Calculations on TiW2NbC4 (Pmm2) with WC yield a formation energy of -0.21 eV per atom.
With PBE, we obtain for AuIn (P3m1) a lattice constant a of 3.601 Å, a lattice constant c of 24.77 Å, a density of 11.17 g/cm³ and a mean distance to the nearest neighbour of 2.888 Å.
With PET-MAD-S 1.6+D3(BJ) (machine-learned potential), we obtain for Sn3TiS4Se4 (P3m1) a shear modulus (Hill average) of 21.06 GPa, a Young's modulus (Hill average) of 53.26 GPa, an elastic constant C11 of 119.1 GPa, an elastic constant C12 of 37.54 GPa, an elastic constant C13 of 13.40 GPa and an elastic constant C33 of 36.71 GPa.
With LDA, we obtain for marcasite-type ruthenium diphosphide (ε = +3% along [100], all other strain components zero) a mean electron effective mass of 0.61 electron masses.
Calculations on Ba2SrTi3O9 (Cmmm) (under uniaxial strain of -2.4% in the [010] direction) with rigid-ion Morse (force field) yield a volume of 12.4 Å³ per atom.
With revPBE+D3, we obtain for ordered Rb0.5K0.5Br0.5I0.5 (P4/mmm) ((001) in-plane biaxial strain of +1.2%) a theoretical band gap of 4.10 eV.
Calculations on GeSb2Se2Te2 (Imm2) with r2SCAN yield a longest distance from Se to its first shell of neighbours of 3.072 Å.
Calculations on ordered Hf0.25Zr0.25Ti0.5Si (Pm) ((010) in-plane biaxial strain of +3%) with PBE yield a density of states within about 0.2 eV of the Fermi level of 0.342 states/eV per atom.
Calculations on NiSnNb2O8 (C2/m) (lattice parameters set to NiSnV2O8 values) with LDA yield a net magnetic moment of 0.17 μB per atom.
With PBEsol, we obtain for ordered Mg0.75Zn0.25O (Pm-3m) ([001]–[110] shear strain: +2.25%) a mean electron effective mass of 0.27 electron masses.
Calculations on ordered ZnS0.2Se0.6Te0.2 (Imm2) with r2SCAN yield a mean electron effective mass of 0.14 electron masses.
With PBE, we obtain for AlB2N2P (P3m1) (remark: doubtful: it includes the strain energy of another functional's geometry) a formation energy of -0.63 eV per atom.
Calculations on Bi2OSBr2 (P-4m2) with LDA yield a theoretical band gap of 1.01 eV.
With PBEsol, we obtain for scandium orthoaluminate (P4/mbm) a lowest optical phonon at the zone centre (negative if imaginary) of -187.5 cm⁻¹.
Calculations on ordered Ge0.25Si0.75 (Pmn2_1) ((001) in-plane biaxial strain of +0.75%) with PBEsol yield a mean electron effective mass of 0.26 electron masses.
Calculations on PdFe (R-3m) with SCAN yield a net magnetic moment of 1.65 μB per atom. Experimentally, Fe0.5Pd0.5 (alloy, Fm-3m) has a saturation moment per atom of 1.586 μB.